NbZn3, (111)-oriented film, about 9 Å thick, with Cd for the outermost Zn by LDA => workfunction 4.45 eV
HfO2 in Pca21 by HSE06@PBE => calculated direct gap E_g,dir 6.581 eV [observed: HfO2 (monoclinic, P21/c): smallest direct gap 5.61 eV (powder, 300 K, diffuse reflectance)]
orthorhombic lead fluoride(010), 7.7 Å film by r2SCAN => surface energy per unit area 0.31 J m⁻²
TiWO5 in Pmn21, (100) surface, 9.4 Å film by r2SCAN => ionization potential (IP) 6.84 eV
MnP-type FeP in Pnma, (100) surface, 10.2 Å film by PET-OMat-S (machine-learned potential) (remark: not the ground state) => surface energy per unit area 2.31 J m⁻²
BN, Si substituting for B in a sheet, 1 in 16 by LDA => lattice parameter along the a axis 2.499 angstrom, thickness between the outermost atoms 1.153 angstrom, ⟨d⟩ from the doped site to its 3 NNs 1.705 angstrom, relative change in area per atom 0.929 %
RuNiGe2 in Pmc21, No. 26 by PBEsol (remark: doubtful) => electronic density of states near the Fermi level (within about 0.2 eV) 0.216 states/eV per atom
Si4GeSn3 in P2, No. 3, bismuth substituting for silicon (site 1 of 3), 12.5% Bi by r2SCAN => lattice parameter along the a axis 6.021 angstrom, cell parameter along the b axis 5.928 angstrom, unit cell dimension c 6.048 angstrom, ⟨d⟩ from the doped site to its 4 NNs 2.762 angstrom, volumetric strain based on volume per atom 5.661 %
Ta3Mo3N4 in P4mm, No. 99 by TPSS => electronic density of states near the Fermi level (within about 0.4 eV) 0.336 states/eV per atom
Sn3GeO8 in C2/m, In substituting for Sn (site 1 of 2), 1 in 12 by PBEsol => substitution energy E_sub 2.20 eV
3R-MoS2 in R3m, sheet, 2 layers by HSE06@PBE (remark: doubtful) => ionization potential (IP) 5.54 eV [observed: MoS2 (2H monolayer, P63/mmc): ionisation energy 6.02 eV (monolayer, UPS)]
HfTiN2(110) in P4/mmm, No. 123, 8.8 Å film by rev-vdW-DF2 => workfunction 2.55 eV
AlBN2 in Cm, No. 8, neutral aluminum vacancy (5-fold site), under -0.5% of biaxial strain in the (001) plane (on the ordered crystal's own axes), 32-atom cell, from the pure elements by SevenNet-l3i5 (machine-learned potential) => formation energy E_f 5.42 eV
MgMnGe(100) in P4/nmm, No. 129, 3.9 Å film by PBE => electronic density of states near the Fermi level (within about 0.2 eV) 0.711 states/eV per atom, degree of spin polarisation around E_F -1.06 %, highest spin magnetic moment among all atomic sites 3.112 μ_B
MgZnAl4O8 in F-43m, No. 216 by SevenNet-0 (machine-learned potential) => cell volume per atom 9.7 Å³/atom
HfZrSn2Se8, 2D slab by PET-MAD-S 1.6 (machine-learned potential) => ω_max(Γ) of the simulation cell 252.5 cm-1, alloy formation energy referenced to the corresponding ZrSnSe4 and HfSnSe4 sheets -0.679 meV per atom